First-principles data

Hf8O13 (R-3), -0.8% biaxial strain in the (10-10) plane | PBE0@PBE | calculated minimum direct energy gap 2.001 eV
AgNa7O4 (R-3m) | GGA-PBE | calculated minimum direct energy gap 1.119 eV
RhSr₄SbO₈ (C2/m) | r²SCAN | calculated minimum direct energy gap 1.133 eV
Al₂GaInP₄ (R3m), +1.5% [0001] uniaxial strain | LDA | calculated minimum direct energy gap 1.183 eV
OsGe (P2₁3) | HSE06 | calculated minimum direct energy gap 1.023 eV
NbAlO₄ (Cmmm), +3% [001] uniaxial strain | GGA-PBE | calculated minimum direct energy gap 1.598 eV
monoclinic WZnO₄, -0.75% [100] uniaxial strain | LDA | calculated minimum direct energy gap 2.795 eV
Zn₂SO₄ (P2/c), (001) plane strained biaxially by +1.5%, remaining dimensions unchanged | PBE0@PBE | calculated minimum direct energy gap 4.874 eV
Rb₆O₂ClI (P4/mmm) | HSE06@PBE | calculated minimum direct energy gap 1.889 eV
hexagonal ZnTe (P6₃mc) | HSE03 | calculated minimum direct energy gap 2.119 eV; vs experiment: ZnTe (P63mc): band gap 2.3 eV (nanostructure, micro-photoluminescence of single nanowires at room temperature)
wurtzite AlN, -1% [0001] uniaxial strain | GW (G₀W₀@LDA) | calculated minimum direct energy gap 5.689 eV; vs experiment: unstrained AlN (P63mc): band gap 6.0 eV (direct)
HfZrPbBaO₆ (P4mm) | GGA-PBE | calculated minimum direct energy gap 3.504 eV
SiSe₂ (P-3m1) | r2SCAN+D3(BJ) | calculated minimum direct energy gap 1.477 eV
GeBi₄Te₇ (P-3m1) | LDA | calculated minimum direct energy gap 0.403 eV; vs experiment: band gap 0.22 eV (0 K, intrinsic conductivity against temperature)
WMo3S6Te2 (Imm2), +3% biaxial strain in the (010) plane | r2SCAN+rVV10 (remark: doubtful: the gap is so narrow that the bands may be crossed or inverted) | calculated minimum direct energy gap 0.403 eV
wurtzite BeO (P63mc), -1% biaxial strain in the (0001) plane | GW (G₀W₀@PBEsol) | calculated minimum direct energy gap 10.56 eV; vs experiment: unstrained BeO (wurtzite, P63mc): band gap 10.6 eV